DFT results

## zincblende hafnium nitride
DFT-r2SCAN results
atomic volume: 14.5 Å3/atom
lab value: HfN (Fm-3m): volume = 11.53 Å³/atom (diffraction)